First-principles data

r2SCAN gives trigonal HgBiS2 (P3m1, #156) (lattice fixed to that of InBiS2) a density of states within about 0.2 eV of the Fermi level of 0.552 states/eV per atom and a mean Fermi velocity of 2.778 10⁵ m/s.

PBEsol predicts that cubic LaB6 (Pm-3m, #221) ((001) biaxial strain, ε = +1.5%) has a volume of 10.4 Å³/atom. As measured, unstrained LaB6 (Pm-3m) has a volume of 10.26 Å³/atom (diffraction).

r2SCAN predicts that orthorhombic Li5PS4Cl2 (Amm2, #38) (uniaxial ε_[010] = +1.5%, ε⊥ = 0) has a mean electron effective mass of 1.20 m_e.

LDA gives monoclinic ordered Sn0.25Si0.5Ge0.25O2 (C2, #5) a mean electron effective mass of 0.54 m_e.

PBEsol gives a sheet of TaSe2 (+1.5% uniaxial strain along a shortest lattice vector) a density of states within about 0.2 eV of the Fermi level of 0.786 states/eV per atom, an energy relative to the unstrained cell of 2.101 meV/atom and a uniaxial stress, positive in tension of 1.300 N/m.

HSE06@PBE gives orthorhombic BiF3 (Pnma, #62) ((001) biaxial strain, ε = -3%) a calculated smallest direct gap of 5.851 eV.

PBE+U predicts that Ba3FeO4F (I4/mcm) has a largest spin moment on one atom of 4.140 μB.

r2SCAN gives tetragonal ordered In0.5Ga0.5Se (P4/mmm, #123) a calculated band gap of 0.00 eV.

PBE gives orthorhombic TiTa2NbC4 (Cmmm, #65) ((001) biaxial strain, ε = -1.6%) a volume of 10.7 Å³/atom.

r2SCAN+D3(BJ) predicts that orthorhombic VPF (Cmmm, #65) (remark: not the ground state) has a density of states within about 0.2 eV of the Fermi level of 0.590 states/eV per atom, a spin polarisation near the Fermi level of 38.69 % and a largest spin moment on one atom of 1.741 μB.

PET-MAD-S 1.6 (machine-learned potential) gives ZrS2 (I41/amd) an energy relative to the P42/nmc structure of -121.0 meV/atom.

PBEsol predicts that a nanosheet of MgB2H8 has an electron affinity of 3.13 eV.

PBE gives orthorhombic ordered W0.5Mo0.5 (Cmmm, #65) (biaxially strained by +2% in the (010) plane, cell otherwise fixed) a lowest optical phonon at the zone centre (negative if imaginary) of 119.7 cm⁻¹.

PBEsol predicts that MgMn4O8 (R-3m) has a density of states within about 0.4 eV of the Fermi level of 0.382 states/eV per atom, a spin polarisation near the Fermi level of -91.77 % and a largest spin moment on one atom of 2.147 μB.

LDA predicts that tetragonal Ca2Cu3O4Cl2 (I4/mmm, #139) has a density of 4.152 g/cm³, a mean distance to the nearest neighbour of 2.161 Å, a lattice constant a of 5.283 Å, a lattice constant c of 11.63 Å and a mean distance from the Ca site to its 4 nearest neighbours of 2.406 Å.

PBE predicts that CO2 (P42/mnm) (remark: doubtful: it includes the strain energy of another functional's geometry) has an energy relative to the P6422 structure of 718.3 meV/atom.

PBE predicts that Mg5HgTe6 (P3m1) has a volume of 34.9 Å³/atom.

PBE predicts that trigonal ordered Ge0.625Si0.375 (P3m1, #156) (uniaxial strain ∥ [0001]: -3.6%) has a lowest optical phonon at the zone centre (negative if imaginary) of 47.87 cm⁻¹.

CHGNet 0.3.0 (machine-learned potential) predicts that trigonal CuFeOTe (P3m1, #156) (remark: not the ground state) has a volume of 18.5 Å³/atom.

PBE predicts that rhombohedral ordered AlP0.5As0.5 (R3m, #160) (lattice fixed to that of Ga2PAs) has a lowest optical phonon at the zone centre (negative if imaginary) of 90.80 cm⁻¹, a mean electronic relative permittivity of 8.809, a long-wavelength refractive index (mean over directions) of 2.968 and a birefringence (extraordinary less ordinary index) of -0.002.

PBE+D3 gives a sheet of CdI2 (+0.8% biaxial strain in its plane) an electron affinity of 3.90 eV.

HSE06@PBE predicts that rhombohedral LiBe2BO3F2 (R32, #155) has a calculated smallest direct gap of 8.075 eV.

PET-OMAD-S (machine-learned potential) predicts that rhombohedral Mo6SbTe8 (R-3, #148) has a bulk modulus of 54 GPa.

PBE gives tetragonal Fe3Pt2Ni3 (P-4m2, #115) a volume of 12.6 Å³/atom.

PBEsol predicts that orthorhombic Pb2FeO3 (Immm, #71) has a calculated band gap of 0.00 eV.

revPBE+D3 gives rhombohedral HgGaTe2 (R-3m, #166) (remark: doubtful: it includes the strain energy of another functional's geometry) a formation energy of -0.19 eV/atom.

PET-OMat-S (machine-learned potential) predicts that tetragonal TiMoAl6 (P4/mmm, #123) has a volume of 15.4 Å³/atom.

revTPSS gives rock-salt HfN (Fm-3m) an elastic constant C44 of 116.4 GPa, a Poisson's ratio (Hill average) of 0.258, a longitudinal speed of sound in a polycrystal of 6.010 km/s, a transverse speed of sound in a polycrystal of 3.430 km/s and an elastic Debye temperature of 503.1 K. When it is measured, the C44 is 150 GPa (295 K, neutron scattering), the Poisson's ratio is 0.28 (sound velocity) and the Debye temperature is 291 K (NaCl type, 298 K, diffraction, X-ray Debye-Waller factors).

PBEsol gives wurtzite AlN ((0001) biaxial strain, ε = -0.75%) a lowest optical phonon at the zone centre (negative if imaginary) of 231.3 cm⁻¹ and a mean electronic relative permittivity of 4.565. Experiment gives unstrained AlN (P63mc) an electronic permittivity of 4.6.

PBEsol predicts that Mo2GaC MAX phase has a lattice constant a of 3.036 Å, a lattice constant c of 13.07 Å, a density of 8.714 g/cm³, a mean distance to the nearest neighbour of 2.262 Å, a shortest distance from Mo to its first shell of neighbours of 2.103 Å and a longest distance from Mo to its first shell of neighbours of 2.103 Å. As measured, it has a = 3.01, c = 13.18 Å (MAX phase) and a density of 8.79 g/cm³ (theoretical density from lattice parameters).

MACE-MPA-0 (machine-learned potential) predicts that orthorhombic Zr2SiPb (Pmn21, #31) (uniaxial strain ∥ [010]: -1%) has an energy relative to the unstrained cell of 0.497 meV/atom and a uniaxial stress, positive in tension of -0.768 GPa.

PBEsol predicts that huanzalaite (MgWO4) has a static dielectric constant of 13.6. Experiment gives it a static permittivity of 18 (298 K, eps11 component, 5-500 kHz).